First-principles data

PET-MAD-S 1.6 (machine-learned potential) predicts that the (110) surface of Ba5Mg (P4/mmm) (9.2 Å film) has a surface energy σ of 0.3 J/m².
DFT (LDA) predicts that a (001)-oriented film of titanium dioxide (t ≈ 7 Å, outermost Ti atoms replaced with Ta) has an E_vac − E_CBM of 3.8 eV.
DFT (PBEsol) predicts that the H_i^{0} defect in hexagonal CaAu6Zn6 (P6/mmm) (simulation box of 39 atoms) has a density of states within about 0.4 eV of the Fermi energy of 0.303 states/eV per atom.
r2SCAN+D4 gives rhombohedral Ga2AlBAs4(11-20) (R3m) (9.6 Å thick) an E_vac − E_VBM of 5.2 eV.
When Ca3SiO (Imma) is measured, the band gap is 0.87 eV (powder, diffuse reflectance). PBE0-1/3 gives orthorhombic Ca3SiO (Imma) a calculated width of the largest electronic gap close to EF of 1.565 eV and a calculated HOMO-LUMO gap of 1.565 eV.
DFT (PBEsol) predicts that the (010) surface of CsHgBrI2 (P21/m) (16.8 Å film) has a calculated lowest direct bandgap of 2.123 eV.
r2SCAN+SOC predicts that the V_Hg^{0} defect in trigonal Mg3Cd2HgTe6 (P3m1) (48-atom supercell, referenced to the pure elements) (remark: doubtful: it includes the strain energy of another functional's geometry) has an energy of formation of 1.9 eV.
r2SCAN+SOC predicts that tetragonal Nb2Rh(100) (I4/mcm) (6.2 Å thick) has a surface energy σ of 2.5 J/m².
r2SCAN+D3(BJ) predicts that Nb2Cu3Al (P63/mmc) has a density of states within about 0.4 eV of the Fermi energy of 0.783 states/eV per atom, a spin polarisation in the vicinity of the Fermi level of -41.56 % and a largest local magnetic moment (spin contribution) of 0.618 μ_B.
DFT (LDA) predicts that Hf substituting for Ti (6-fold site) in Ti5CuSb2 (I4/mcm) (10% Hf) has a density of states within about 0.4 eV of the Fermi energy of 1.207 states/eV per atom.
hybrid DFT (HSE06) predicts that rhombohedral CuPtF6(10-10) (R-3) (7.2 Å thick) has an E_vac − E_CBM of 8.8 eV.
RS-DDH predicts that tetragonal ordered Si0.5Ge0.5O2 (I-4) has a photon energy at which the absorption coefficient reaches 10 μm⁻¹ of 10.07 eV, a reflectivity at 589 nm of 3.295 %, an optical constant n at 589 nm of 1.444, an extinction coefficient at 589 nm of 0.000, an optical constant n at 193 nm of 1.514 and an extinction coefficient at 193 nm of 0.000.
PET-OMat-S (machine-learned potential) predicts that monoclinic Y6GaTe5 (C2/m) has a volume per atom of 29 Å³/atom.
hybrid DFT (HSE06) predicts that the B_i^{0} defect in trigonal WMoCu2Al8 (P312) (36-atom supercell, referenced to the pure elements) (remark: doubtful: it includes the strain energy of another functional's geometry) has an energy of formation of 0.4 eV.
r2SCAN+SOC predicts that tetragonal Ta5Nb4Pd(101) (P4/mmm) (12.8 Å thick) has a surface energy σ of 2.7 J/m².
DFT (PBEsol) gives the Zr_Sc defect in cubic CaMgScIn (F-43m) (1-in-8 replacement) a ΔE_sub of 0.7 eV.
DFT (PBEsol) gives the Nb_Ta^{0} defect (next to 8 Nb) in tetragonal ordered Ta0.6Nb0.4 (I4/mmm) (Nb-rich limit, 25-atom supercell) an energy of formation of 0.0 eV.
DFT (r2SCAN) gives triclinic copper tungstate(110) (6.9 Å thick) (remark: not the ground state) a surface energy σ of 0.9 J/m².
hybrid DFT (HSE06) gives monoclinic MnFeCo3PtNi2 (P2/m) a total magnetic moment per atom of 1.9 μ_B/atom.
r2SCAN+D3(BJ)-ATM gives the O_N defect in tetragonal AcZn2PN4 (I-42m) (1-in-16 replacement) a calculated width of the largest electronic gap close to EF of 1.738 eV and a calculated HOMO-LUMO gap of 0.000 eV.
SG4 gives the Ta_Ti defect (next to 6 V) in trigonal Ti5V7 (P-3m1) (1-in-15 replacement) a density of states within about 0.4 eV of the Fermi energy of 1.887 states/eV per atom.
BEEF-vdW gives the As_Be^{0} defect in tetragonal SrBeAsH (P4/nmm) (32-atom supercell, referenced to the pure elements) (remark: doubtful: it includes the strain energy of another functional's geometry) an energy of formation of 3.1 eV.
PET-MAD-S 1.6 (machine-learned potential) gives monoclinic Mg2CdHgSeTe3 (Pm) a shear modulus (VRH average) of 12.68 GPa, a VRH-averaged elastic modulus E of 34.30 GPa, a highest Γ-point phonon frequency of the simulation cell of 264.9 cm-1, an alloy formation enthalpy from the Pm parent compounds Mg2Cd2SeTe3 and Mg2Hg2SeTe3 of 0.142 meV atom⁻¹, a νH of 0.353 and a vL (polycrystal) of 3.272 km/s.
WC gives orthorhombic ordered PbSe0.5Te0.5(100) (Pmn21) (11.4 Å thick) (remark: doubtful: it includes the strain energy of another functional's geometry) a surface energy σ of 0.4 J/m².
WC gives TiP-type zirconium monophosphide a density of states within about 0.4 eV of the Fermi energy of 0.321 states/eV per atom.
DFT (r2SCAN) gives a neutral Co-on-Fe antisite in TiFe2Co5 (I4/mmm) (32-atom cell, from the pure elements) (remark: doubtful) an energy of formation of 0.5 eV.
DFT (r2SCAN) predicts that the V_Mg^{0} defect in tetragonal MgTiPdIn (P4mm) (32-atom supercell, referenced to the pure elements) has an energy of formation of 1.3 eV.
r2SCAN+SOC gives Zn substituting for Pt in Pt4Ag5 (I4/mmm) (1 in 12) (remark: doubtful) a ΔE_sub of -1.0 eV.
MS0 gives the (100) surface of ZrNb2N (P4/nmm) (6.6 Å film) a vacuum work function of 3.4 eV.
DFT (PBEsol) gives VB3 (C2/m) a bulk modulus B0 of 279 GPa.
r2SCAN+SOC gives the Br_B defect in tetragonal dichromium boride (1-in-8 replacement) a density of states within about 0.4 eV of the Fermi energy of 0.805 states/eV per atom.
SevenNet-0 (machine-learned potential) gives orthorhombic TiSb2P2 (Amm2) (remark: doubtful: it relaxed to a cell whose proportions differ from the given one's by over 8%) a volume per atom of 21 Å³/atom.